First-principles data

formula  symmetry  case  theory  volume [Å³/atom]  lab value
cristobalite-type BAsO4  I-4  +2.4% biaxial strain in the (110) plane  DFT (LDA)  11.0  unstrained BAsO4 (I-4): volume 11.26 Å³/atom (diffraction)
Cs3Au2Br  Immm  at 2 GPa  vdW-DF3-opt2  40.8  -
monoclinic Sc2InGaN4  P2/m  +2.4% equibiaxial strain in (001)  PET-OMAD-S+D3(BJ) (machine-learned potential)  11.2  -
BaSrPdGa  R3m  at 6 GPa  vdW-DF2  27.5  -
Ru4GeSi3  R3  at 4 GPa  DFT-PBEsol  13.0  -
hexagonal GaP  P-6m2  -  DFT (LDA)  16.9  GaP (F-43m): volume 20.24 Å³/atom (diffraction)
hexagonal ordered Zr2In0.5Al0.5  P-6m2  -  DFT-PBEsol  20.8  -
tetragonal CaMgSb  I4/mmm  -  DFT-HSE06  26.8  -
cubic Rh2ZnAl  Fm-3m  -  DFT-HSE06  13.2  -
InGa2B2As5  R3m  at 6 GPa  PET-OMat-S (machine-learned potential)  19.2  -
rhombohedral Sc2AsTe  R-3m  -  DFT-PBEsol  22.1  -
hexagonal Sc2SbS  P-6m2  -  DFT (LDA)  20.4  -